* PbSnSSe (R3m): PET-MAD-S 1.6 (machine-learned potential) volume 27.1 Å³/atom
* WS2 (P63/mmc): GW (G0W0@PBE) calculated band gap 1.36 eV; vs measured: band gap = 1.35 eV (layer-type)
* FeBr2 (iron dibromide), 2D sheet, bilayer, 180° twist, Br above subsurface Br: PBEsol net moment 1.33 μB/atom
* SrO2 (I4/mmm): PBE+D3 volume 14.4 Å³/atom; vs measured: volume = 13.76 Å³/atom (diffraction)
* NiCoAsP (P-3m1), 4:4 superlattice: PBE density 7.024 g/cm³, mean distance to the nearest neighbour 2.349 Å, lattice constant a 3.487 Å, lattice constant c 20.07 Å, mean distance from As to its 6 nearest neighbours 2.403 Å, mean distance from P to its 6 nearest neighbours 2.343 Å
* Ta2Ti2Si3Ge (Pmmm), 1 + 1 superlattice: PBEsol mean distance from Ta to its 12 nearest neighbours 2.802 Å
* ordered PtSe0.5Te0.5, 2D sheet, bilayer, parallel stacking, Se over Te: PBE+D3(BJ) calculated band gap 0.00 eV
* MgI2 (magnesium diiodide), 2D sheet, bilayer, parallel stacking, I over Mg: HSE06 calculated band gap 4.39 eV
* PtAu (P-6m2): PBEsol density of states within about 0.4 eV of the Fermi level 0.619 states/eV per atom
* ordered TiTa0.5Nb0.5Ru2 (P4/mmm): LDA calculated band gap 0.00 eV
* BiSbSe3, 2D sheet: vdW-DF-C09 energy of formation -0.28 eV/atom
* MoTe2 (molybdenum(IV) telluride), 2D sheet: LDA electron affinity 3.97 eV
* ordered In0.5Ga0.5S, 2D sheet, bilayer, parallel stacking, S over Ga: LDA (remark: doubtful) ionization energy 5.81 eV
* PbI2 (plumbous iodide), 2D sheet, parallel bilayer, I-on-I stacking: SCAN ionization energy 6.54 eV
* PbSrPI, 2D sheet: rev-vdW-DF2 energy of formation -0.98 eV/atom
* CsRbSe (P4/mmm), 2 + 2 superlattice: PET-OMat-S (machine-learned potential) shear modulus (Hill average) 5.92 GPa, Young's modulus (Hill average) 15.39 GPa, Poisson's ratio (Hill average) 0.300, longitudinal speed of sound in a polycrystal 2.459 km/s, transverse speed of sound in a polycrystal 1.314 km/s, elastic Debye temperature 120.2 K
* Sb2Se2Te, 2D sheet, parallel bilayer, Se-on-Se stacking: HSE06 (remark: doubtful) electron affinity 4.18 eV
* Si3CSn2 (Cm): MACE-MPA-0 (machine-learned potential) shear modulus (Hill average) 25.90 GPa, Young's modulus (Hill average) 69.18 GPa, highest zone-centre vibration of the computed cell 629.0 cm⁻¹, Poisson's ratio (Hill average) 0.336, longitudinal speed of sound in a polycrystal 4.696 km/s, transverse speed of sound in a polycrystal 2.335 km/s
* ordered Mo3Si0.5Ge0.5 (F4132), 2:2 superlattice: PET-OMat-S (machine-learned potential) shear modulus (Hill average) 116.9 GPa, Young's modulus (Hill average) 300.7 GPa, Poisson's ratio (Hill average) 0.286, longitudinal speed of sound in a polycrystal 6.449 km/s, transverse speed of sound in a polycrystal 3.531 km/s, elastic Debye temperature 475.6 K
* ZnPbHg2S2Te2 (P3m1), 1 + 1 superlattice: PET-MAD-S 1.6 (machine-learned potential) volume 30.7 Å³/atom
* TaNb3C2N2 (Pmm2), 1 + 1 superlattice: LAK (remark: doubtful: it includes the strain energy of another functional's geometry) energy of formation -0.89 eV/atom
* ZrTiO4 (P21212): PBEsol volume 11.3 Å³/atom
* Fe4AlZr (F-43m), 1:1 superlattice: MACE-MPA-0 (machine-learned potential) volume 13.5 Å³/atom
* Ni3Co3RuFe (Pmm2), 2:2 superlattice: PBE mean distance from Ru to its 12 nearest neighbours 2.543 Å